AlAsGaN (I2_12_12_1) was studied in PET-OMat-S (machine-learned potential), where its volume equals 16 Å³/atom. Within rSCAN, Cs2Pt (caesium platinide) (P6_3/mmc) is found to have a volume of 39 Å³/atom. Within GGA-PBEsol, A15 AuTa3 is found to have a volume of 17 Å³/atom. When it is measured, the volume is 17.78 Å³/atom (diffraction). Within SevenNet-l3i5 (machine-learned potential), Pt4GeSi3 (Pmn21) (+3.6% biaxial strain in the (010) plane) is found to have a volume of 16 Å³/atom. Within PET-OMat-S (machine-learned potential), NiCu (Cmmm) (at 6 GPa) is found to have a volume of 11 Å³/atom. ordered Si0.125Ge0.875 (P3m1) was studied in PET-OMat-S (machine-learned potential), where its volume equals 23 Å³/atom. Au3Cu5Sb8 (P-3m1) (-1% biaxial strain in the (0001) plane) was studied in GGA-PBEsol, where its volume equals 20 Å³/atom. Within GGA-PBE, WMoAl10 (P312) (+1% biaxial strain in the (0001) plane) is found to have a volume of 16 Å³/atom. 4H-SiC (P63mc) (-1% biaxial strain in the (11-20) plane) was studied in EDIP (force field), where its volume equals 10 Å³/atom. In experiments on unstrained SiC (R3m), the volume is 10.33 Å³/atom (diffraction). Within PET-OMat-S (machine-learned potential), B20 AlPt (P2_13) is found to have a volume of 15 Å³/atom. ordered Mg0.75Cd0.125Zn0.125S (Cmmm) was studied in MACE-MPA-0 (machine-learned potential), where its volume equals 18 Å³/atom. CoAgC2 (Amm2) was studied in GGA-PBE, where its volume equals 11 Å³/atom. Within PET-OMAD-S (machine-learned potential), ClI2KSn (P4/mmm) (at 4 GPa) is found to have a volume of 35 Å³/atom. Within r²SCAN, Cd7S4Se3 (R3m) is found to have a volume of 27 Å³/atom. Within r²SCAN, ordered SrHf0.5Ti0.5O3 (Pmm2) (+1.5% biaxial strain in the (010) plane) is found to have a volume of 13 Å³/atom. Within SevenNet-0 (machine-learned potential), ordered Cd0.75Zn0.25Se (Cm) (-1% biaxial strain in the (010) plane) is found to have a volume of 28 Å³/atom. Within GGA-PBE, rocksalt scandium(III) nitride (+1% biaxial strain in the (001) plane) is found to have a volume of 12 Å³/atom. Measurements on unstrained ScN (Fm-3m) find a volume of 11.39 Å³/atom (diffraction). Within PBE+D3(BJ), Zn3Cu5O8 (P4mm) is found to have a volume of 12 Å³/atom. Within GGA-PBE, ordered Ga0.5Al0.5P (R3m) (+3% biaxial strain in the (11-20) plane) is found to have a volume of 22 Å³/atom. ordered PbHf0.5Ti0.5O3 (P4mm) was studied in GGA-PBEsol, where its volume equals 13 Å³/atom. BiGaSe2Te (R3m) was studied in PET-MAD-S 1.6+D3(BJ) (machine-learned potential), where its volume equals 27 Å³/atom. Pd5Zn5Zr2 (Cm) was studied in r²SCAN, where its volume equals 16 Å³/atom. Within MACE-MPA-0 (machine-learned potential), F6KNaV (F-43m) is found to have a volume of 17 Å³/atom. Within SevenNet-0 (machine-learned potential), AgCr2K3O8 (P-3m1) is found to have a volume of 17 Å³/atom.